Calculated properties

Pb2LaTaO6 (C2/m); r2SCAN; volume 15.6 Å³ per atom
Mg2Sc2Li (I4/mmm); SevenNet-0 (machine-learned potential) (remark: doubtful: it relaxed to a cell whose proportions differ from the given one's by over 8%); volume 22.2 Å³ per atom
lithium gallium selenide (Pccm, No. 49), Pccm-type order, 50% pairs of dissimilar atoms; r2SCAN+D3(BJ); volume 23.2 Å³ per atom; vs measured: LiGaSe2 (Pna21): volume 22.98 Å³/atom (diffraction)
Pb3SnS4 (Cmmm), at 4.5 GPa; LDA; volume 22.7 Å³ per atom
V5CuSi2 (P-4m2); PBEsol; volume 12.5 Å³ per atom
ordered In0.5Ga0.5BAs2 (Cm, No. 8), at 10 GPa; PET-MAD-S 1.6 (machine-learned potential); volume 17.2 Å³ per atom
ZrPdGe (Pnma, No. 62); OFR2; volume 16.9 Å³ per atom
BaAl2Zr2O8 (P-3, No. 147); PBEsol; volume 17.6 Å³ per atom